DFT results

Formula & Symmetry & Functional & Result & expt. \\
\hline
iridarsenite (IrAs2) & P21/c & PBE0 & unit-cell edge length a 6.054 Å; lattice parameter b 6.072 Å; c-axis lattice parameter 6.160 Å; lattice angle β 113.11 ° & a = 6.055, b = 6.072, c = 6.159 Å (powder, on the paper's own axes) \\
CuCrO2 & R-3m & BEEF-vdW & unit-cell edge length a 3.010 Å; c-axis lattice parameter 17.365 Å & a = 2.983, c = 17.16 Å (mcconnellite, delafossite type) \\
Bi$_2$Cs$_3$Br$_9$ perovskite & - & GGA-PBE & unit-cell edge length a 8.208 Å; c-axis lattice parameter 10.120 Å & a = 7.969, c = 9.858 Å (trigonal (I), 300 K, powder XRD) \\
Cu3Mg(OH)6Cl2 & P-3m1 & r²SCANh & unit-cell edge length a 6.225 Å; c-axis lattice parameter 5.771 Å & a = 6.273, c = 5.747 Å (293 K, diffraction) \\